First-principles data

PdPtSbI (P3m1)
functional: DFT (PBEsol)
electronic density of states near the Fermi level (within about 0.2 eV): 0.414 states/eV per atom
average Fermi velocity: 5.220 10⁵ m/s

Ga2SbBi(11-20) slab (R3m), 4.5 Å film
functional: DFT (PBE)
ionization potential (IP): 4.6 eV

CuO (P42/mmc), (101) surface, 5.1 Å film
functional: revPBE+D3(BJ)
electronic density of states near the Fermi level (within about 0.2 eV): 0.646 states/eV per atom

Sr2ZrRuO6 (I4/m), neutral missing Sr atom (v_{Sr}), 30-atom cell, from the pure elements
functional: DFT (PBEsol)
remark: doubtful: the cell isn't fully relaxed
E_form: 5.9 eV

ordered GaTe0.5Se0.5 (P-6m2), Si-for-Ga substitution (Si_{Ga}) (next to 1 Ga and 3 Te), 1 in 16
functional: PET-OMat-S+D3(BJ) (machine-learned potential)
ΔE_sub: 0.9 eV

Ni2MnSi (Fm-3m), neutral Ni vacancy, 32-atom cell
functional: SCAN
electronic density of states near the Fermi level (within about 0.4 eV): 0.538 states/eV per atom
spin polarisation near the Fermi level: -29.81 %
net spin magnetisation per cell: 33.42 Bohr magnetons
largest atomic spin magnetic moment: 3.734 Bohr magnetons

Th2N2Se (I4/mmm)
functional: DFT (PBEsol)
a-axis lattice constant: 3.977 Å
c lattice constant: 12.53 Å

TaTi2Se6 (C2/m), 2D form, 1 layer
functional: r2SCAN+rVV10
E_f: -1.1 eV atom⁻¹

wurtzite aluminum phosphide (P63mc)
functional: PET-OMAD-S (machine-learned potential)
atomic volume: 20 Å^3/atom

Zn6S2Se3Te (Pm)
functional: r2SCAN meta-GGA
mean nearest-neighbour (NN) distance of zinc for a coordination number of 4: 2.449 Å

theta-tantalum nitride (P-6m2)
functional: r2SCAN+SOC
remark: doubtful: it includes the strain energy of another functional's geometry
E_f: -1.3 eV atom⁻¹
experimental value: TaN (phase not stated): formation enthalpy -250.8 kJ/mol (298.15 K)

zinc-blende CdS (F-43m)
functional: PET-OMat-S+D3(BJ) (machine-learned potential)
atomic volume: 25 Å^3/atom
experimental value: volume 24.81 Å³/atom (diffraction)

zinc-blende ZnO(110) slab, 9.8 Å film
functional: PBE0@PBE
calculated direct band gap: 3.425 eV
experimental value: bulk ZnO (zinc blende, F-43m): band gap 3.27 eV

HfTi3Si8 (C222)
functional: DFT (PBEsol)
electronic density of states near the Fermi level (within about 0.4 eV): 0.341 states/eV per atom

TaW3Si8(010) slab (Cmmm), 11.8 Å film
functional: DFT (PBE)
remark: doubtful: it includes the strain energy of another functional's geometry
surface energy per unit area: 2.3 J/m²

BiSbTe3(100) slab (Immm), 4.6 Å film
functional: DFT (PBE)
avg. NN distance rNN: 2.835 Å
slab thickness between the outermost nuclei: 5.733 Å
closest atom–atom distance: 2.762 Å